DFT results

crystal; space group; experiment; method; remark; ΔE_f [eV atom⁻¹]
Ag6InSn; Pmm2; -; DFT-PBE; -; 0.06
WVO4; Pna21; -; PBE+U; -; -2.29
WSi3C4; P3m1; -; DFT-PBEsol; -; 0.05
SbB5P6; Amm2; -; DFT (LDA); doubtful: it includes the strain energy of another functional's geometry; 0.50
ScGaN2; P4/mmm; -; MS2; doubtful: it includes the strain energy of another functional's geometry; -1.00
NaCl-type SrO; -; formation enthalpy = -592 kJ/mol, or -3.068 eV/atom (298 K, Kubaschewski thermochemical tables); SevenNet-l3i5 (machine-learned potential); -; -2.73
YSc2P3; P4/mmm; -; DFT-r2SCAN; doubtful; -1.72
Ti3Ge2Si; P63/mmc; -; DFT-PBE; -; -0.45
Li4MoCo3P4; Amm2; -; DFT-PBE; -; -0.65
Pb3ZrTi2O9; Cm; -; DFT-r2SCAN; -; -2.60
Si4C; Imma; -; DFT (LDA); -; 0.49
Pb2SSe; R-3m; -; DFT (LDA); doubtful: it includes the strain energy of another functional's geometry; -0.57
LaAl3C3; P63/mmc; -; DFT-PBE; doubtful: it includes the strain energy of another functional's geometry; -0.13
La2Nb2O9; C2/m; -; DFT (LDA); doubtful: it includes the strain energy of another functional's geometry; -3.12
InGaS3; R3c; -; SCAN; doubtful: it includes the strain energy of another functional's geometry; -0.64
CuInW2O8; P2; -; DFT-PBE; -; -1.89